Within r2SCAN+rVV10, Ge6NbTe8 (R-3, #148) is found to have a cell volume per atom of 31.2 Å³ per atom. PtCo3Ag3Cu (P-4m2, #115) was studied in PBEsol, where its cell volume per atom equals 13.5 Å³ per atom. Within HSE06+D3(BJ), Ti3S4Te2 (P-3m1, #164) (-2.25% biaxial strain in the (0001) plane, other dimensions held) is found to have a calculated band-gap energy of 0.00 eV. SrPdAuAsSb (P4/nmm, #129) was studied in HSE06 (remark: doubtful: it includes the strain energy of another functional's geometry), where its formation energy equals -0.73 eV per atom. Zn3HfRh8 (P3m1, #156) was studied in r2SCAN, where its cell volume per atom equals 15.2 Å³ per atom. AuSnSb (P3m1, #156) was studied in PET-OMAD-S (machine-learned potential), where its formation energy equals -0.08 eV per atom. NbNO2F6 (C2/m) was studied in r2SCAN+D3(BJ), where its D_calc equals 3.182 g/cc, its lattice parameter β (conventional cell) equals 91.48 deg and its minimum first-shell coordination distance d_min of F equals 1.896 angstrom. Within rVV10, C16F8I2 (P2_1/c, #14) (at 6 GPa) is found to have a cell volume per atom of 12.2 Å³ per atom. Measurements on C16F8I2 (P21/c) at ambient pressure find a volume of 15.33 Å³/atom (123 K, diffraction). Within vdW-DF3-opt2, C14H10In2Cl4O4 (P-1, #2) (on the lattice of C14H10Al2Cl4O4) is found to have a calculated minimum direct band gap of 3.090 eV. Within LDA, Cu3Bi (I4/mmm, #139) is found to have a density of states within about 0.2 eV of the Fermi energy of 0.325 states/eV per atom and a Fermi-surface average of vF of 9.125 10⁵ m/s. Gd3AlO (P-4m2, #115) (at 3 GPa) was studied in vdW-DF-cx+U, where its density of states within about 0.4 eV of the Fermi energy equals 0.490 states/eV per atom and its largest atomic spin magnetic moment equals 6.974 μ_B. Within PBEsol, Na2IrF6 (P-31m, #162) is found to have a density of states within about 0.2 eV of the Fermi energy of 0.834 states/eV per atom, a spin polarization near EF of -99.14 % and a largest atomic spin magnetic moment of 0.488 μ_B.